{"compound": "SrYHf2N4(001) slab", "space_group": "Imma", "method": "DFT-r2SCAN", "surface energy per unit area [J/m^2]": 1.04}
{"compound": "Sc3RhO6", "space_group": "R-3", "method": "DFT-r2SCAN", "ΔE_f [eV atom⁻¹]": -3.11}
{"compound": "Mg2VO3", "space_group": "P-3m1", "method": "DFT-r2SCAN", "largest local moment [Bohr magnetons]": 2.09, "magnetization [T]": 0.00, "energetic preference for ferromagnetism over the lowest-lying alternative ordering [meV per magnetic atom]": -357}
{"compound": "Cu2Se", "space_group": "Pca21", "method": "DFT-HSE06", "computed direct gap E_g^dir [eV]": 0.98, "experiment": "Cu2Se (fluorite, Fm-3m): band gap 1.2 eV (300 K, direct, uncertain)"}
{"compound": "HfMoTe2SeS", "space_group": "P-3m1", "system": "temperature: 300, bands: hse06", "method": "Boltzmann transport at a constant relaxation time (r2SCAN's bands fitted to HSE06's, with spin-orbit coupling)", "Seebeck coefficient α (no doping, 300 K) [μV K⁻¹]": -180}
{"compound": "Hf2ZrO3", "space_group": "P-62m", "method": "DFT-r2SCAN", "modulus of rigidity [GPa]": 136, "Young modulus [GPa]": 339}
{"compound": "Zr5C4O(0001) slab", "space_group": "R-3m", "method": "DFT-r2SCAN", "surface energy per unit area [J/m^2]": 1.16}
{"compound": "dimolybdenum trioxide(110) slab", "space_group": "Ia-3", "method": "r2SCAN+U", "surface energy per unit area [J/m^2]": 1.44}
{"compound": "KCuIn2O4", "space_group": "P-3m1", "method": "r2SCAN+U", "density [g/cc]": 5.84, "energy relative to competing phases [meV/atom]": 5}
{"compound": "Pd25Ge9", "space_group": "P-3", "method": "DFT-r2SCAN", "density [g/cc]": 10.88, "energy relative to competing phases [meV/atom]": 15, "E_coh per atom [eV atom⁻¹]": 4.48, "DOS at the Fermi level [per eV per atom]": 0.38}
{"compound": "Pd3Pb2Sb", "space_group": "P63/mmc", "system": "(10-10) surface", "method": "DFT-PBEsol", "work function φ [eV]": 4.24}
{"compound": "GeSiB5(010) slab", "space_group": "Cm", "method": "r2SCAN+rVV10", "surface energy per unit area [J/m^2]": 2.58}
{"compound": "ZrAs", "space_group": "Fm-3m", "method": "r2SCAN+rVV10, from the optical spectrum", "free-carrier plasma energy [eV]": 6.17}
{"compound": "RbHg2AlTe4(01-12) slab", "space_group": "P3121", "method": "DFT-r2SCAN", "surface energy per unit area [J/m^2]": 0.21}
{"compound": "CoTiNb2O8", "space_group": "C2", "method": "r2SCAN+U", "density [g/cc]": 5.19, "energy relative to competing phases [meV/atom]": 40}
{"compound": "Mn4AsTe3", "space_group": "P-43m", "method": "DFT-r2SCAN", "ΔE_f [eV atom⁻¹]": -0.43}
{"compound": "RhAsSe", "space_group": "Pmn21", "method": "r2SCAN+rVV10", "net magnetic moment μ [μB/atom]": 0.00}
{"compound": "SrWON2", "space_group": "Cc", "method": "rev-vdW-DF2", "net magnetic moment μ [μB/atom]": 0.00}
{"compound": "AlCrP2O2N4", "space_group": "Cm", "method": "DFT-r2SCAN", "net magnetic moment μ [μB/atom]": 0.00}
{"compound": "Y2Re3Ru(0001) slab", "space_group": "P63/mmc", "method": "DFT-r2SCAN", "work function φ [eV]": 2.56}
{"compound": "PrY4PtAu4Ga30", "space_group": "P4/m", "method": "DFT-r2SCAN", "V/N [Å³ per atom]": 19.1}
{"compound": "ScAl5N5", "space_group": "P3m1", "method": "DFT-r2SCAN", "bulk modulus B_0 [GPa]": 182}
{"compound": "Ba11AlSb3As6", "space_group": "Iba2", "method": "DFT-r2SCAN", "ΔE_f [eV atom⁻¹]": -1.26}
{"compound": "MgBeS2", "space_group": "P41212", "method": "Boltzmann equation in the hybrid HSE06", "coherence fraction κ_C/κ_L at 300 K (HSE06, BTE) [%]": 1.57, "anisotropy factor κ_lat(max)/κ_lat(min) at T = 300 K from the BTE with the HSE06 hybrid functional": 1.48, "smallest eigenvalue of the HSE06 κ_l tensor at 300 K [W/(m K)]": 11.4, "mean relative phonon linewidth at 300 K (BTE, HSE06) [%]": 0.97, "average κ_L at 300 K (HSE06, BTE) [W/(m K)]": 13.21}
{"compound": "Lu2ZrO5", "space_group": "Cmc21", "method": "r2SCAN, quasi-harmonic to first order", "c-axis CTE at 300 K (r2SCAN) [ppm/K]": 5.2}
{"compound": "CdZnSb2", "space_group": "Pca21", "system": "temperature: 600, bands: hse06, carriers: electrons, doping: 19", "method": "derived from AMSET without the carriers' screening of phonons (r2SCAN's bands fitted to HSE06's, with spin-orbit coupling), and from the phonons' Boltzmann equation (r2SCAN+rVV10)", "maximum n-type thermoelectric figure of merit at 600 K (κ_L scaled from 300 K)": 2.89}
{"compound": "HgAsP", "space_group": "Pna21", "system": "temperature: 300", "method": "DFT-r2SCAN", "r2SCAN-BTE phonon thermal conductivity at 300 K, maximised over all directions [W/(m K)]": 1.36, "Tr(κ_L)/3 of the isotopically pure material at 300 K (BTE, r2SCAN functional) [W/(m K)]": 1.09, "Γ_4ph/Γ_total of heat-carrying phonons at 300 K (r2SCAN, BTE) [%]": 19.3, "phonon mean-free-path at a normalised accumulated thermal conductivity of 0.5 at 300 K (Peierls–Boltzmann equation, r²SCAN) [nm]": 70.2, "lattice thermal conductivity along the a axis at 300 K from the Boltzmann transport equation with r2SCAN [W/(m K)]": 1.06, "phonon thermal conductivity along b at 300 K from r²SCAN Boltzmann transport calculations [W/(m K)]": 0.85}
{"compound": "ScBeSi", "space_group": "P63/mmc", "method": "r2SCAN+rVV10", "V/N [Å³ per atom]": 15.0}
{"compound": "NaAuGe2Cl6", "space_group": "Pa-3", "method": "DFT-r2SCAN", "ΔE_f [eV atom⁻¹]": -1.09}
{"compound": "NaSi2N3", "space_group": "Cmc21", "method": "r2SCAN+rVV10", "V/N [Å³ per atom]": 10.5, "experiment": "volume 10.59 Å³/atom (293 K, diffraction)"}
{"compound": "Ga3N2O2F11", "space_group": "C2/m", "method": "DFT-HSE06", "computed bandgap [eV]": 4.52}
{"compound": "KAg3Sn4Si6As12", "space_group": "R3m", "system": "temperature: 300", "method": "Boltzmann equation in PET-MAD, on a structure that the potential relaxed and DFT didn't", "average κ_L at 300 K (MLIP, BTE) [W/(m K)]": 1.49, "highest principal lattice thermal conductivity at 300 K from the Peierls–Boltzmann equation with a machine-learned force field [W/(m K)]": 1.51, "min. principal κ_L (300 K, BTE, MLIP) [W/(m K)]": 1.45, "ratio of maximum to minimum directional lattice thermal conductivity at 300 K from the Boltzmann transport equation with a machine learning interatomic potential": 1.04, "mean phonon thermal conductivity κ_ph at 300 K for isotopically pure material (Boltzmann transport, machine-learned force field) [W/(m K)]": 1.51, "average phonon broadening relative to mode frequency at 300 K from the BTE with a machine-learning force field [%]": 1.28}